Within HSE06+D3, Cu2HgSnSeS3 (Cm, No. 8) is found to have a calculated minimum vertical gap between the valence and conduction bands of 0.78 eV, a calculated fundamental gap including spin–orbit effects of 0.77 eV, a density of 6.03 g/cm³ and an energy relative to competing phases of 5 meV/atom.
Within r2SCAN, Cu2ZnAl (Pmm2, No. 25) is found to have a formation energy per atom of -0.11 eV/atom.
Within r2SCAN, InAsSe (Pnma, No. 62) is found to have a calculated band gap of 0.98 eV.
Zr2Ag (I4/mmm, No. 139) was studied in r2SCAN, where its formation energy per atom equals -0.10 eV/atom.
In experiments on CuGaS2 (I-42d), the volume is 18.75 Å³/atom (diffraction). Within HSE06, chalcopyrite copper gallium sulfide is found to have a volume per atom of 18.9 A^3/atom.
Within QSGW, Na2CdSnS4 (I-4, No. 82) is found to have a calculated band gap of 4.38 eV.
Within r2SCAN+rVV10, Y5Pb3 (P6_3/mcm, No. 193) (remark: the magnetic order is undecided) is found to have a highest magnetic moment on any atom of 0.04 Bohr magnetons, a magnetization of 0.02 T, a magnitude of the spin polarisation P at the Fermi energy of 0.00 % and an energy advantage of parallel spin alignment over the best alternative arrangement of 0.0 meV per magnetic atom.
GaS2 (P-1, No. 2) was studied in HSE06+D3, where its volume per atom equals 21.2 A^3/atom.
The (001) surface of SbBO3 (C2/c) was studied in r2SCAN+rVV10, where its semilocal IP equals 6.47 eV and its EA (semi-local DFT) equals 2.59 eV.
the MnCo(110) surface (Pm-3m, No. 221) was studied in BEEF-vdW, on RPBE's structures, where its energy of adsorption Ead of oxygen at the BEEF-vdW level equals -1.05 eV.
Measurements on CaMn7O12 (R-3) find a volume of 10.01 Å³/atom (293 K, diffraction). CaMn7O12 (Im-3, No. 204) was studied in r2SCAN, where its volume per atom equals 10.0 A^3/atom.
GeTa3Te6 (Pnma) was studied in r2SCAN+rVV10, where its formation energy per atom equals -0.43 eV/atom.
Na2ZnBr4 (Pnma, No. 62) was studied in DD-RSH-CAM, where its calculated DD-RSH-CAM band gap equals 7.16 eV.
Within PBE0, Ba4CaSnSi8B4O28 (Fmm2) is found to have a volume per atom of 13.6 A^3/atom.
La7Ga16OsO36 (Cm, No. 8) was studied in r2SCAN (remark: the magnetic order is undecided), where its highest magnetic moment on any atom equals 0.54 Bohr magnetons, its magnetization equals 0.02 T and its energy advantage of parallel spin alignment over the best alternative arrangement equals 0.0 meV per magnetic atom.
RaCu2BiSb (P4/nmm) was studied in r2SCAN+rVV10, where its density equals 9.06 g/cm³, its energy relative to competing phases equals 34 meV/atom, its cohesive energy of the solid equals 3.48 eV/atom and its DOS at EF equals 0.33 per eV per atom.